DFT results

Compound	Space group	Case	Method	Remark	Result	expt.
Be2SnPbAs4	I-4	at 4 GPa	hybrid DFT (HSE06)	-	computed Eg (direct) 0.865 eV	-
K3BiAs6Se12	P-3	+2% uniaxial strain along [1-100], other dimensions held	DFT (r2SCAN)	doubtful	direction-averaged hole mass mh (harmonic mean) 1.444 m₀	-
ilmenite zinc tin trioxide	-	+0.5% uniaxial strain along [0001]	DFT (r2SCAN)	-	direction-averaged hole mass mh (harmonic mean) 2.599 m₀; E_strained − E_unstrained 0.130 meV per atom; tension-positive uniaxial stress 0.890 GPa	-
CoAu2In	Pmmm	-	hybrid DFT (HSE06)	doubtful: it includes the strain energy of another functional's geometry	formation energy from the elements -0.06 eV per atom	-
WAs	I41md	-	DFT (r2SCAN)	-	volume per atom 16.3 A^3/atom	-
LaRuOsSi2	I-4m2	-	DFT (r2SCAN)	-	formation energy from the elements -0.86 eV per atom	-
Mn2Fe3Ni2	I4mm	-2% biaxial strain in the (110) plane	MACE-MPA-0 (machine-learned potential)	-	E_strained − E_unstrained 6.204 meV per atom; mean in-plane normal stress in the tension-positive convention -4.641 GPa	-
Pb2CdS2Se	Imm2	-	DFT (r2SCAN)	-	volume per atom 25.5 A^3/atom	-
Cr2NiAu	P4/mmm	-	HSE03	-	N(E) within ~0.4 eV of EF 0.557 states/eV per atom; spin polarization near the Fermi level -15.70 %; largest single-site spin moment (m_max) 3.507 Bohr magnetons	-
BaIr2In9	P6/mmm	-	vdW-DF-cx	-	N(E) within ~0.4 eV of EF 0.270 states/eV per atom	-
ordered Zr0.25Ti0.75Si0.75Ge0.25	Pm	-	vdW-DF-cx	-	volume per atom 15.8 A^3/atom	-
CdSc2HfO6	P-6m2	-	vdW-DF-cx	-	N(E) within ~0.2 eV of EF 0.104 states/eV per atom	-
Ca2Cu3AlGa4	P-4m2	-	DFT (r2SCAN)	-	theoretical density 5.372 g/cm3; mean nearest-neighbour distance 2.601 Å; a-axis length 4.060 Å; c 10.81 Å; average distance from the Ga site to its first coordination shell 2.509 Å	-
CrCo7	P4/mmm	-	DFT (r2SCAN)	doubtful	volume per atom 11.2 A^3/atom	-
In3Ga3PSb5	Pmm2	-	DFT (PBEsol)	-	k (193 nm) 2.358	-
Pb4SbAsBr2	I-4m2	-	SOGGA	-	formation energy from the elements -0.31 eV per atom	-
ordered CuIn0.5Al0.5O2	P2/m	-	DFT (PBEsol)	-	shortest O–X distance (X in the first shell) 1.830 Å; distance from O to its farthest first-shell neighbor 2.187 Å	-
Al7PAs6	R3m	+1% biaxial strain in the (0001) plane	PET-MAD-S 1.6 (machine-learned potential)	-	volume per atom 22.9 A^3/atom	-
Cr3In	Pm-3n	-	BEEF-vdW	-	wavenumber of the lowest-lying optical phonon at the Brillouin zone centre (negative if imaginary) 65.75 cm^-1	-
Mn3FePd4	P2/m	+1% biaxial strain in the (001) plane, other dimensions held	vdW-DF2	-	magnetization M 1.96 μB/atom	-
Ta2Co2AlP	I-42d	-	vdW-DF2	-	computed band-gap energy 0.78 eV	-
Np2Ni2In	P4/mbm	+1.2% uniaxial strain along [110]	DFT (PBEsol)	not the ground state	magnetization M 1.41 μB/atom	-
CoWAs2	P63/mmc	-	DFT (PBEsol)	-	formation energy from the elements -0.18 eV per atom	-
MgTe	P-3m1	-	HSE06+D3	-	a-axis length 4.633 Å; c 7.110 Å; theoretical density 3.817 g/cm3; mean nearest-neighbour distance 2.775 Å; minimum distance from Mg to any other atom 2.775 Å	MgTe (wurtzite, P63mc): density 3.85 g/cm³
rhombohedral LaNiO3	-	-1.2% uniaxial strain along [1-100]	hybrid DFT (HSE06)	doubtful: the cells may differ in a second way, such as a distortion that only some of them made, so their differences needn't come from the stated change	volume per atom 11.0 A^3/atom	unstrained LaNiO3 (R-3c): volume 11.30 Å³/atom (diffraction)
Pb2MnZnO2SeS	P3m1	-	hybrid DFT (HSE06)	-	theoretical density 6.789 g/cm3; mean nearest-neighbour distance 2.206 Å; a-axis length 3.923 Å; c 24.88 Å; average distance from the Pb site to its 3 nearest neighbors 2.434 Å	-
Pt3SSe3Te2	Cm	-1% biaxial strain in the (001) plane	rev-vdW-DF2	-	volume per atom 22.6 A^3/atom	-
NbCo2	P63/mmc	-1.6% biaxial strain in the (0001) plane	HISS	doubtful: the run may have ended in a false, metastable or unconverged electronic or spin state	magnetization M 1.34 μB/atom	-
LiLuNiGe	F-43m	-	DFT (r2SCAN)	-	computed band-gap energy 0.68 eV	-
Sr2In	P-62m	-	DFT (PBEsol)	without LO-TO splitting	highest Γ-point phonon frequency 119 cm^-1	-
Y3Au2Mg3	P-62m	-	DFT (r2SCAN)	-	formation energy from the elements -0.55 eV per atom	-
IrCu3Al3	R3m	-	SOGGA	-	computed band-gap energy 0.00 eV	-